First-principles data

Within PBEsol, AgInO6V2 in P4/mmm is found to have a V/N of 11 Å³/atom.
Measurements on SiO2 (P41212) find a volume of 14.11 Å³/atom (10 K, diffraction). alpha-cristobalite silica was studied in PET-OMAD-S (machine-learned potential), where its V/N equals 15 Å³/atom.
Within GFN1-xTB (tight binding), Ge3Si2Sn in I-4m2 is found to have a V/N of 25 Å³/atom.
When unstrained CuSe (P63/mmc) is measured, the volume is 19.31 Å³/atom (diffraction). Within r2SCAN, orthorhombic copper(II) selenide (uniaxial strain ∥ [001]: +0.75%) is found to have a V/N of 20 Å³/atom.
Within PET-MAD-S 1.6 (machine-learned potential), BaNiSnTe4 in I-4 (+1.5% biaxial strain in the (001) plane) is found to have a V/N of 32 Å³/atom.
CoNiPt2Si4 in Pm (external pressure of 3 GPa) was studied in rev-vdW-DF2, where its V/N equals 13 Å³/atom.
Within PBEsol, Zr4Al2CN in P-3m1 is found to have a V/N of 17 Å³/atom.
Within PET-OMat-S (machine-learned potential), BrCl4K5 in R-3m is found to have a V/N of 34 Å³/atom.
FeNiO8W2 in C2/m was studied in PBE+U, where its V/N equals 13 Å³/atom.
Within rigid-ion Morse (force field), Ge2O8SiSn in C2 is found to have a V/N of 20 Å³/atom.
Cs4I3Br in Im-3m was studied in PET-OMat-S+D3(BJ) (machine-learned potential), where its V/N equals 46 Å³/atom.
As2Ga5P3 in R3m (uniaxial strain ∥ [1-100]: -3%) was studied in GFN1-xTB (tight binding), where its V/N equals 23 Å³/atom.